| compound | symmetry | case | method | electron affinity (EA) [eV] | measured |
|---|---|---|---|---|---|
| NaO3Br (001) surface | P213 | film thickness 10.0 Å | DFT (PBE) | 2.09 | - |
| cubic gallium phosphide (110) surface | - | film thickness 7.7 Å | HSE06@PBE | 3.94 | electron affinity 3.45 eV (single crystal, (110) face, cleaved surface, approximate preliminary value, photoemission) |
| PbCdSSe | P63mc | (10-10) surface, 7.1 Å film | DFT (r2SCAN) | 3.55 | - |
| orthorhombic tridymite (silica) | C2221 | (110) face, film thickness 13.2 Å | DFT (LDA) | 5.38 | SiO2 (amorphous): electron affinity 0.9 eV (298 K) |
| wurtzite cadmium telluride (10-10) surface | - | film thickness 4.0 Å | HSE06@PBE | 3.25 | CdTe (F-43m): electron affinity 4.2 eV |
| Li2SbNbO6 | R-3 | (11-20) surface, 7.7 Å film | DFT (PBEsol) | 4.95 | - |
| aluminum tantalate (010) surface | C2/c | film thickness 15.0 Å | DFT (PBE) | 3.94 | - |
| monoclinic gallium oxide (100) surface | - | film thickness 17.9 Å | DFT (PBE) | 4.73 | electron affinity 4 eV (single crystal, (100) face, photoemission spectroscopy) |
| ScInN2 (11-20) surface | P3m1 | film thickness 5.3 Å | r²SCAN+D3(BJ)-ATM | 3.35 | - |
| 1T-HfS2 | P-3m1 | sheet, 1 layer | rVV10 | 5.20 | - |
| GaSe | - | sheet | DFT (PBE) | 3.79 | - |
| GeSi2 (001) surface | C2/m | H-passivated thin film, t = 13.5 Å | HSE06@PBE | 3.44 | - |